Calculated properties

Within r2SCAN, the point defect Va_Se⁰ in Li₂Se₂Sr (P-3m1, trigonal) (30-atom cell) is found to have a mean outward NN displacement Δr around the defect of 0.014 Å and a maximum host-atom displacement of 0.070 Å.
BeP₂Rb₄ (R-3m, rhombohedral) was studied in PBEsol, where its elastic Debye temperature θD equals 169.9 K.
Within vdW-DF2, ordered MgSn₀.₅Ge₀.₅O₃ (C2/m, monoclinic) (remark: doubtful: the cell and its end members may not have kept one structure) is found to have an E_mix (ref. MgGeO₃ and MgSnO₃, both Cmcm) of 5.740 meV per atom.
The point defect Mo_Ge in Ge₃Hf₅ (P6₃/mcm, hexagonal) (1 in 12) was studied in HSE06, where its average DOS within approximately ±0.4 eV of the Fermi level equals 0.424 states/eV per atom.
Within MVS, AgS2 (Fmmm) is found to have an average DOS within approximately ±0.2 eV of the Fermi level of 0.147 states/eV per atom.
Au₃In₃PdSn₃(11-20) surface (P3m1, trigonal) (8.9 Å film) was studied in PBEsol, where its workfunction equals 4.40 eV.
Br₂Cl₄Cs₂S(100) surface (I4/mmm, tetragonal) (11.1 Å film) was studied in PBEsol, where its surface energy equals 0.11 J/m^2.
BiIn₂O₅(110) surface (C2/c, monoclinic) (10.0 Å film) was studied in r2SCAN, where its nearest-neighbor distance averaged over all atoms equals 2.049 Å, its slab thickness between the outermost nuclei equals 9.544 Å and its minimum atomic pair distance r_min equals 1.953 Å.
Within SevenNet-0 (machine-learned potential), Si substituting for Ga in AuZn4Ga (P4/mmm) (1 in 4) is found to have a substitution energy of 0.56 eV.
The point defect Pb_Sn in As₄Ge₂Sn (P-42m, tetragonal) (1 in 4) was studied in revPBE0, where its calculated width of the largest electronic gap close to EF equals 0.997 eV and its calculated E_LUMO − E_HOMO equals 0.997 eV.
Within MS1, HfMo₃S₄Se₂Te₂ (Cm, monoclinic) is found to have an average DOS within approximately ±0.4 eV of the Fermi level of 0.377 states/eV per atom.
PrRuSi2 (P21/m) was studied in PBEsol, where its a equals 4.424 Å, its unit cell dimension b equals 4.062 Å, its lattice parameter c equals 8.162 Å, its density ρ equals 6.934 g/cm^3, its nearest-neighbor distance averaged over all atoms equals 2.505 Å and its β (conventional cell) equals 103.2 degrees. When PrRuSi2 (P21/m) is measured, a = 4.471, b = 4.056, c = 8.272 Å (on the paper's own axes).
The point defect Pb_Se⁰ (next to 6 Sn) in Pb₃S₄Se₂Sn₃ (P3m1, trigonal) (36-atom cell) was studied in r2SCAN (remark: doubtful), where its net spin magnetization integrated over the cell equals 0.444 Bohr magnetons and its maximum site-projected spin moment equals 0.056 Bohr magnetons.
Within PBEsol, the point defect Zr_V in Pt₉TiV₂ (P4/mmm, tetragonal) (1 in 8) is found to have a substitution energy of -2.13 eV.
The point defect Pt_Ru in LaRu₄Y (F-43m, cubic) (1 in 16) was studied in PET-OMat-S (machine-learned potential), where its substitution energy equals -1.56 eV.
F₆MoZn (C2/m, monoclinic) was studied in r2SCAN (remark: doubtful: it includes the strain energy of another functional's geometry), where its E_form equals -2.60 eV/atom.